Computed values

Calculations on a freestanding sheet of H2ZnO2 with PBEsol yield a unit-cell parameter a of 3.178 Å, a vertical height h between the lowest and highest atoms of 3.982 Å, a shortest Zn–neighbor distance in the first coordination shell of 2.100 Å and a first-shell Zn bond distance (max.) of 2.100 Å.
Calculations on inverse perovskite Sm3InN with PBE yield a unit-cell parameter a of 5.008 Å, a theoretical density of 7.667 g/cc, an average nearest-neighbour interatomic distance of 2.711 Å, a shortest In–neighbor distance in the first coordination shell of 3.541 Å and a first-shell In bond distance (max.) of 3.541 Å. When it is measured, a = 4.908 Å (diffraction).
Calculations on Zr2In3Al3 (P-4m2) with PBE yield a unit-cell parameter a of 4.303 Å, a unit cell dimension c of 8.636 Å, a theoretical density of 6.311 g/cc, an average nearest-neighbour interatomic distance of 3.012 Å, a shortest Zr–neighbor distance in the first coordination shell of 2.998 Å and a first-shell Zr bond distance (max.) of 3.099 Å.
With r2SCAN, we obtain for WGeSi (Ibam) a unit-cell parameter a of 7.986 Å, a unit-cell parameter b of 9.267 Å, a unit cell dimension c of 4.619 Å, a theoretical density of 11.06 g/cc, an average nearest-neighbour interatomic distance of 2.615 Å and a shortest Si–neighbor distance in the first coordination shell of 2.614 Å.
With rVV10, we obtain for Ge2Al2Te5 (P-3m1) a unit-cell parameter a of 4.162 Å, a unit cell dimension c of 17.00 Å, a theoretical density of 5.450 g/cc and an average nearest-neighbour interatomic distance of 2.899 Å.
Calculations on NbTi5C2N2 (C2) (+2% (001) biaxial strain) with r2SCAN yield a unit-cell parameter a of 9.288 Å, a unit-cell parameter b of 5.396 Å, a unit cell dimension c of 5.743 Å, a theoretical density of 5.279 g/cc, an average nearest-neighbour interatomic distance of 2.119 Å and a shortest N–neighbor distance in the first coordination shell of 2.107 Å.
Calculations on Gd2Fe15Al2 (R-3m) with PBE+U yield a unit-cell parameter a of 8.395 Å and a unit cell dimension c of 12.57 Å.
Calculations on WMo3Te8 (Pmm2) (-1% biaxial strain in the (010) plane) with rev-vdW-DF2 yield a unit-cell parameter a of 3.510 Å, a unit-cell parameter b of 14.24 Å, a unit cell dimension c of 6.080 Å, a theoretical density of 8.157 g/cc, an average nearest-neighbour interatomic distance of 2.728 Å and a shortest Te–neighbor distance in the first coordination shell of 2.727 Å.